Computed values

compound, symmetry, case, functional, remark, result, observed
carbon dioxide, "P42/mnm, #136", "(101) facet, outermost layer O, subsurface C", r2SCAN+rVV10, -, surface energy γ 0.11 J/m2, -
SrSiO3, Pm-3m, Li on Sr's site, r2SCAN with HSE06 band edges, further charges may be stable, number of singly occupied orbitals in the 0 charge state 1; number of singly occupied orbitals in the -1 charge state 0.00, -
Sr3AlSb3, "Cmce, #64", Al vacancy (V_Al), HSE06 hybrid DFT, -, (+/-) level relative to the valence band maximum 0.36 eV; (+/-) level's depth below the conduction band minimum 0.67 eV; (-/2-) level relative to the valence band maximum 0.38 eV; (-/2-) level's depth below the conduction band minimum 0.65 eV; (2-/3-) level relative to the valence band maximum 0.57 eV; (2-/3-) level's depth below the conduction band minimum 0.45 eV, -
CuAu-type InGaP2, -, "(100) facet, outermost layer InP, subsurface GaP and, on the other side, outermost layer GaP, subsurface InP", r2SCAN meta-GGA, -, mean surface excess energy per unit area 0.77 J/m2; energy separation of unfilled surface states below the conduction-band bottom 0.23 eV; average isotropic surface stress (positive = tensile) 0.5 N/m, -
Li3TlTiS4, "P-43m, #215", Mg dopant on a Li site (Mg_Li), r2SCAN+rVV10 with HSE06 band edges, -, FWHM at 300 K of the luminescence from hole capture by a centre of charge 0 0.31 eV, -
ZnAs2F8, "C2/c, #15", -, HSE06 hybrid DFT, -, calculated energy band gap of an isolated layer 6.67 eV, -
alpha-quartz SiO2, P3221, C on O's site next to C on O's site, r2SCAN meta-GGA, C_O–C_O(-4) may not be converged, metastable (3-/4-) level relative to the valence band maximum 5.99 eV, -
CsBaB3O6, P321, "O vacancy, site 6g at 0.09 0.5 0.7", r2SCAN with HSE06 band edges, further charges may be stable, zero-phonon line (ZPL) for hole capture at q = +1 2.85 eV; relaxation energy for hole capture in charge state +1 2.25 eV; average phonon energy for hole capture in charge state +1 90 meV; classical barrier for nonradiative hole capture in charge state +1 0.04 eV, -
Mg2HgCdS4, "I-42m, #121", "In dopant on a Cd site (In_Cd), in the growth that favours it most", r2SCAN with HSE06 band edges, -, formation energy with the Fermi level at midgap -0.26 eV, -
Ca2P2S6, "R-3, #148", -, r2SCAN+rVV10, -, energy of exfoliation 13.4 meV/Å²; energy cost per atom of exfoliating a layer 49 meV per atom; monolayer ionization potential 7.13 eV; χ (monolayer) 3.91 eV; out-of-plane distance between a layer's outermost nuclei 3.33 Å, -
CsMgH3, "R-3m, #166", "Cs vacancy (V_Cs), site 3a at 0 0 0", r2SCAN with HSE06 band edges, further charges may be stable, number of singly occupied orbitals in the 0 charge state 1; number of singly occupied orbitals in the -1 charge state 0.00, -
β-yttrium trialuminide, "R-3m, #166", "(0001) facet, outermost layer Y, subsurface 3 Al", r2SCAN meta-GGA, -, surface energy γ 1.34 J/m2, -
niobium monophosphide, "I41md, #109", dilute Ni dopant, r2SCAN meta-GGA, it replaces Nb; with a chemical potential of -2.11 eV for the replaced atom, solution energy relative to the elemental solute 1.46 eV, -
C, Fd-3m, Si on C's site next to Si on C's site, r2SCAN meta-GGA, -, pair binding energy (isolated defects minus complex) for (Si_C-Si_C)^0 from Si_C^0 + Si_C^0 -3.01 eV, -
hafnium zirconate, "Pc, #7", "Mg dopant on a Hf site next to a F dopant on an O site (Mg_Hf–F_O), an ordered alloy", HSE06 hybrid DFT, -, metastable (0/-) level relative to the valence band maximum 0.79 eV; metastable (0/-) level's depth below the conduction band minimum 4.79 eV, -
alpha-calcium pentafluoroaluminate, -, "O dopant on a F site (O_F), site 4e at 0 0.06 0.25", r2SCAN with HSE06 band edges, -, (+/0) level relative to the valence band maximum 1.18 eV; (+/0) level's depth below the conduction band minimum 8.45 eV; (0/-) level relative to the valence band maximum 4.08 eV; (0/-) level's depth below the conduction band minimum 5.55 eV, -
Pr(SO4)Cl, "P21/c, #14", "(010) facet, outermost layer Pr, subsurface O", r2SCAN meta-GGA, 4f levels left out, E_SS − E_V (filled surface states) 0.15 eV; energy separation of unfilled surface states below the conduction-band bottom 0.14 eV; direction-averaged surface stress (tensile positive) -1.2 N/m, -
K2PdSe2, Immm, "(011) surface, ending in K over Se, from the bulk band edges", HSE06 hybrid DFT, -, electron affinity χ 2.35 eV, -
Ba2SrPt, "Cmcm, #63", -, r2SCAN+rVV10, -, energy of exfoliation 45.3 meV/Å²; energy cost per atom of exfoliating a layer 258 meV per atom; monolayer DOS at E_F 0.74 per eV per atom; monolayer WF 2.67 eV; out-of-plane distance between a layer's outermost nuclei 4.37 Å, -
Bi3TiO7, "C2221, #20", "(110) facet, outermost layer half a layer of O, subsurface 2 O and, on the other side, outermost layer half a layer of O, subsurface O and O", r2SCAN meta-GGA, -, average isotropic surface stress (positive = tensile) -1.0 N/m, -
MgGa2F6, "C2/c, #15", "(31-1) facet, outermost layer half a layer of F, subsurface F, half a layer of F and F", r2SCAN meta-GGA, -, vertical relaxation of surface fluorine (negative towards the centre of the slab) -0.96 Å, -
2H-tungsten disulphide, "P63/mmc, #194", W vacancy next to a Nb dopant on a W site (V_W–Nb_W), HSE06 hybrid DFT, Nb_W–v_W(-3) may not be converged; another spin is within 0.1 eV, net magnetic moment of the defect with charge -3 0 μB, -
CaZn2N2, "P-3m1, #164", "(0001) facet, outermost layer Zn, subsurface N, from the bulk band edges", HSE06 hybrid DFT, -, electron affinity χ 2.30 eV, -
Mg5CdS6, "C2/m, #12", S on the Cd site (S_Cd), HSE06 hybrid DFT, -, (2+/+) level relative to the valence band maximum 0.45 eV; (2+/+) level's depth below the conduction band minimum 2.62 eV; (+/0) level relative to the valence band maximum 1.06 eV; (+/0) level's depth below the conduction band minimum 2.00 eV; (0/2-) level relative to the valence band maximum 1.29 eV; (0/2-) level's depth below the conduction band minimum 1.77 eV, -
corundum-type Mg4Ta2O9, "P-3c1, #165", interstitial H atom (H_i), DD-RSH-CAM, -, (+/-) level relative to the valence band maximum 5.33 eV; (+/-) level's depth below the conduction band minimum 2.54 eV, -
As2SO6, "P21212, #18", -, r2SCAN+rVV10, -, volume 13.9 Å³ per atom, volume 14.31 Å³/atom (diffraction)
In7Te10, "R32, #155", "(10-11) facet, outermost layer InTe0.5 (out of In2Te2), subsurface InTe2, In, Te, In, 2 Te, In, In, Te, Te, Te, Te, Te, In, In, 2 Te, In, Te, In, InTe2, In2Te2 and Te, from the bulk band edges", HSE06 hybrid DFT, -, electron affinity χ 3.70 eV, -
H-phase Ti2CS, -, "(10-11) facet, outermost layer Ti, subsurface C and, on the other side, outermost layer S, subsurface Ti and C", r2SCAN meta-GGA, -, mean surface excess energy per unit area 2.05 J/m2; average isotropic surface stress (positive = tensile) 1.4 N/m, -
TiGe2O6, "C2/c, #15", "(11-1) facet, outermost layer O, subsurface Ge, from the bulk band edges", HSE06 hybrid DFT, -, electron affinity χ 4.28 eV, -
Na5WO4N, Cmc21, "(110) surface, ending in half a plane of Na over N, O, half a plane of Na and NaWO", r2SCAN meta-GGA, -, E_SS − E_V (filled surface states) 0.33 eV; energy separation of unfilled surface states below the conduction-band bottom 0.66 eV; direction-averaged surface stress (tensile positive) 0.1 N/m, -
barium aluminum borate difluoride, "P-62c, #190", "neutral Al vacancy (V_Al), Al-rich", r2SCAN meta-GGA, -, formation energy before geometry optimization 13.93 eV; total moment difference (final − initial) 3 μB, -
Ba2B4Se13, "P21/c, #14", "As dopant on a Se site (As_Se), site 4e at 0.04 0.15 0.84", HSE06 hybrid DFT, -, (+/0) level relative to the valence band maximum 0.35 eV; (+/0) level's depth below the conduction band minimum 1.90 eV; (0/-) level relative to the valence band maximum 0.79 eV; (0/-) level's depth below the conduction band minimum 1.46 eV, -